Q: What does WC give for orthorhombic BaTi₂O₅ (space group Pmmn)?
A: The calculated band gap E_g is 3.06 eV.
When BaTi2O5 (C2) is measured, the band gap is 3.4 eV (single crystal, optical absorption edge).